Formula, Symmetry, Case, Functional, Volume [Å³ per atom], observed
Mn₂BaAs₂O, "P4/mmm, tetragonal", -, SevenNet-l3i5 (machine-learned potential), 20.2, -
Ga₄InP₃As₂, "R3m, rhombohedral", -, PET-OMAD-S (machine-learned potential), 22.2, -
Sb₃AlN₃P, "P3m1, trigonal", -, DFT-r2SCAN, 18.9, -
InCuSe₂, "Pm, monoclinic", at a pressure of 0.5 GPa, vdW-DF2, 26.5, InCuSe2 (I-42d) at ambient pressure: volume = 24.29 Å³/atom (diffraction)
Be₂LiKAs₂, "P-3m1, trigonal", -, MS0, 18.8, -
delta-Ni₂Al₃, -, under uniaxial strain of -2% in the [11-20] direction, MACE-MPA-0 (machine-learned potential), 13.7, -
PNO, Cc, +3% biaxial strain in the (001) plane, DFT (LDA), 12.3, -
Al₅GaP₆, "P-4m2, tetragonal", at a pressure of 4 GPa, DFT (LDA), 19.3, -
osbornite (TiN), -, (111) in-plane biaxial strain of -1.2%, DFT-r2SCAN, 9.3, unstrained TiN (Fm-3m): volume = 9.49 Å³/atom (diffraction)
AcSCl, "F-43m, cubic", -, DFT-HSE06, 29.0, -
CsCl-type CsBr, "Pm-3m, cubic", -, SCAN+rVV10, 38.9, -
CoRhTa, "P6₃/mmc, hexagonal", (0001) in-plane biaxial strain of -1.5%, DFT-r2SCAN, 13.4, -